With r2SCAN+rVV10, we obtain for VPt3 (space group Pm-3m) a ΔE_f of -0.52 eV atom⁻¹. In the lab, VPt3 (I4/mmm) shows a formation enthalpy of -110 kJ/mol (direct synthesis calorimetry at 1473 K). With r2SCAN, we obtain for IrOF2 (space group C2/c) (remark: the magnetic order is undecided) a magnetic moment of 0.04 μ_B/atom. Calculations on Sr2MgO2Cl2 (space group P21/m) with r2SCAN+rVV10 yield a ΔE_f of -2.86 eV atom⁻¹. With r2SCAN, we obtain for CsCuF5 (cesium copper fluoride) (space group Cmc21) a ΔE_f of -1.89 eV atom⁻¹. Calculations on NaFe2O3 (sodium iron oxide) (space group Pc) with r2SCAN+U yield a density of 4.77 g cm⁻³ and an E_compound − E_competing phases of 16 meV/atom. With r2SCAN, we obtain for Ba2La2Cu4O9 (barium lanthanum copper oxide) (space group Amm2) a magnetic moment of 0.00 μ_B/atom. With r2SCAN, we obtain for Sc2Rh2Ge (scandium rhodium germanide) (space group I4/mmm) a theoretical band gap E_g of 0.00 eV. Calculations on Ca2PdPt2Be intermetallic (space group P43212) with r2SCAN yield a magnetic moment of 0.00 μ_B/atom. With r2SCAN+rVV10, we obtain for TiMn2Pd3Sb3 (titanium manganese palladium antimonide) (space group Imm2) a density of 7.88 g cm⁻³, an E_compound − E_competing phases of -11 meV/atom, an E_coh of 4.27 eV atom⁻¹ and a DOS at E_F of 0.23 per eV per atom. With r2SCAN linear response, we obtain for Li4MnGaAs3 (space group Pmmn) (transition: Néel) a Weiss temperature from linear-response exchange parameters of -2328 K, a magnon bandwidth from linear-response theory of 128 meV and a magnon velocity from linear response of 35.3 km/s. With PBE, we obtain for SnF4 (space group F222) a volume of 22.9 Å3/atom. In the lab, SnF4 (I4/mmm) shows a volume of 13.01 Å³/atom (diffraction). With r2SCAN, we obtain for RbCaN (space group P4/nmm) a volume of 22.0 Å3/atom. Calculations on Na6CaSe4 (sodium calcium selenide) (space group P63mc) with r2SCAN+rVV10 yield a volume of 26.7 Å3/atom. With PBE, we obtain for Ca2Hf5O12 (calcium hafnium oxide) (space group P1) an E_compound − E_competing phases of 20 meV/atom and an E_coh of 7.24 eV atom⁻¹. With r2SCAN, we obtain for Lu3NiC4 (lutetium nickel carbide) (space group Immm) a density of 10.58 g cm⁻³, an E_compound − E_competing phases of 86 meV/atom, an E_coh of 6.43 eV atom⁻¹ and a DOS at E_F of 0.23 per eV per atom. With HSE06, we obtain for LaY3Be2O8 (lanthanum yttrium beryllium oxide) (space group P21) a theoretical E_g^dir of 5.94 eV. With r2SCAN linear response, Monte Carlo, we obtain for Co2H (space group P-3m1) (transition: Curie) a Curie point from linear-response theory of 1847 K. Calculations on cesium tetrabromopalladate(II) (space group P42/mnm) with r2SCAN+rVV10 yield a density of 4.10 g cm⁻³, an E_compound − E_competing phases of 26 meV/atom and an E_coh of 3.06 eV atom⁻¹. With PBE, we obtain for Ti3Sb (titanium antimonide) (space group Fm-3m) a volume of 17.6 Å3/atom. Experimentally, Ti3Sb (Pm-3n) has a volume of 17.76 Å³/atom (diffraction). Calculations on CuMn2F6 (copper manganese fluoride) (space group P21/c) with r2SCAN yield a FM stabilisation energy against the most favourable competing order of -2 meV per magnetic atom. Calculations on ThCo2As2 (thorium cobalt arsenide) (space group P4/nmm) with r2SCAN yield a density of 10.23 g cm⁻³, an E_compound − E_competing phases of 9 meV/atom, an E_coh of 5.00 eV atom⁻¹ and a DOS at E_F of 0.32 per eV per atom. Calculations on Li2Ni3H4 (lithium nickel hydride) (space group I4/mmm) with r2SCAN yield a maximum local magnetic moment of 0.34 μ_B, a saturation magnetization of 0.00 T, a magnitude of the spin polarization at the Fermi level of 0.0 % and a FM stabilisation energy against the most favourable competing order of -5.4 meV per magnetic atom. Calculations on boron oxyfluoride (space group P41) with r2SCAN0 yield a volume of 12.2 Å3/atom. Calculations on Co4Ga3Ge (cobalt gallium germanide) (space group R3) with r2SCAN yield a maximum local magnetic moment of 0.98 μ_B, a saturation magnetization of 0.38 T and a magnitude of the spin polarization at the Fermi level of 72 %.